w-BN (space group P6$_{3}$mc), at 4 GPa / PET-OMAD-S (machine-learned potential) / volume: 5.8 Å³/atom; vs experimental value: BN (F-43m) at ambient pressure: volume = 5.91 Å³/atom (diffraction)
LuH2 (space group Fm-3m), on the lattice of LaH2 / GGA-PBEsol / phonon-limited resistivity at 300 K: 52.5 μΩ cm; vs experimental value: unstrained LuH2 (cubic fluorite, Fm-3m): resistivity = 9.3 μΩ cm (295 K, four-probe resistivity)
LaPbPd$_{2}$ (space group P4/mmm) / GGA-PBEsol / formation energy: -0.55 eV/atom
In2AlN2As (space group I-4m2) / PET-OMAD-S (machine-learned potential) / formation energy: -0.29 eV/atom
ordered In$_{0.5}$Al$_{0.5}$P (space group P$\bar{4}$m2), +2.4% biaxial strain in the (100) plane, other dimensions held / PBE+D3(BJ) / mean electron effective mass: 0.14 m_e
zinc blende AsB / SCAN / mean electron effective mass: 0.29 m_e
B3 AlP, at 3 GPa / r2SCAN+D3(BJ) / volume: 19.7 Å³/atom
Al$_{3}$RhRu$_{2}$ (space group P$\bar{3}$m1) / SCAN / calculated band gap: 0.00 eV
Li$_{2}$N$_{2}$Zr (space group P$\bar{3}$m1), +1.6% biaxial strain in the (0001) plane / GGA-PBEsol / bulk modulus: 130 GPa
AlAs / LDA / mean electron effective mass: 0.31 m_e; vs experimental value: electron mass = 0.71 m_e (zinc blende, density-of-states)
scheelite SrWO4 (space group I41/a) / PET-OMAD-S (machine-learned potential) / elastic constant C44: 29.95 GPa / highest zone-centre vibration of the computed cell: 904.9 cm⁻¹ / Poisson's ratio (Hill average): 0.309 / longitudinal speed of sound in a polycrystal: 4.131 km/s / transverse speed of sound in a polycrystal: 2.171 km/s / elastic Debye temperature: 296.9 K
AlRu$_{2}$Ta$_{3}$ (space group P4/mmm) / GGA-PBEsol / formation energy: -0.24 eV/atom
AgAl (space group Pmmn) / GGA-PBEsol / volume: 16.1 Å³/atom; vs experimental value: AgAl (R-3m): volume = 17.18 Å³/atom (diffraction)
I$_{3}$La (space group Fm$\bar{3}$m) / HSE / calculated band gap: 1.86 eV; vs experimental value: I3La (Cmcm): band gap = 3.3 eV
OZn, at 8 GPa / GGA-PBEsol / volume: 11.3 Å³/atom; vs experimental value: OZn (P63mc) at ambient pressure: volume = 11.90 Å³/atom (293 K, diffraction)
moissanite-6H (CSi), -0.8% uniaxial strain along [0001] / PET-OMAD-S (machine-learned potential) / mean lattice thermal conductivity at 300 K: 369.5 W/(m K) / lattice thermal conductivity across the c axis at 300 K: 417.2 W/(m K) / lattice thermal conductivity along the c axis at 300 K: 274.0 W/(m K) / mean lattice thermal conductivity at 300 K with a single isotope of each element: 416.1 W/(m K); vs experimental value: CSi (6H, P63mc): thermal conductivity = 490 W/(m K) (293 K, doping 1e17 cm-3); unstrained CSi (6H, P63mc): thermal conductivity = 4.9 W/(cm K) (in the basal plane, 298 K), thermal conductivity = 273 W/(m K) (single crystal, along c, 300 K, semi-insulating)
C$_{2}$SiTa (space group R3m) / GGA-PBEsol / elastic Debye temperature: 493.8 K
C$_{3}$Ta$_{2}$Zr (space group P$\bar{3}$m1) / r²SCAN / density of states within about 0.2 eV of the Fermi level: 0.268 states/eV per atom
zinc blende Sn$_{0.5}$Si$_{0.5}$ / PET-OMAD-S (machine-learned potential) / bulk modulus: 56 GPa
gamma-CMo, at 10 GPa / r²SCAN / density of states within about 0.2 eV of the Fermi level: 0.181 states/eV per atom / mean Fermi velocity: 6.079 10⁵ m/s
ordered CdSe$_{0.75}$S$_{0.25}$ (space group P$\bar{4}$3m) / GGA-PBEsol / density: 5.455 g/cm³ / mean distance to the nearest neighbour: 2.577 Å / lattice constant a: 6.025 Å / mean distance from S to its 4 nearest neighbours: 2.545 Å / mean distance from Se to its 4 nearest neighbours: 2.631 Å
As$_{2}$GaIn$_{2}$P (space group I$\bar{4}$m2) / GGA-PBEsol / formation energy: -0.22 eV/atom
GaP, -0.5% biaxial strain in the (001) plane / LDA / volume: 19.8 Å³/atom; vs experimental value: unstrained GaP (F-43m): volume = 20.24 Å³/atom (diffraction)
CaMgO$_{6}$Si$_{2}$ (space group R$\bar{3}$) / GGA-PBE (remark: doubtful) / hole mass (harmonic mean over directions): 5.114 m_e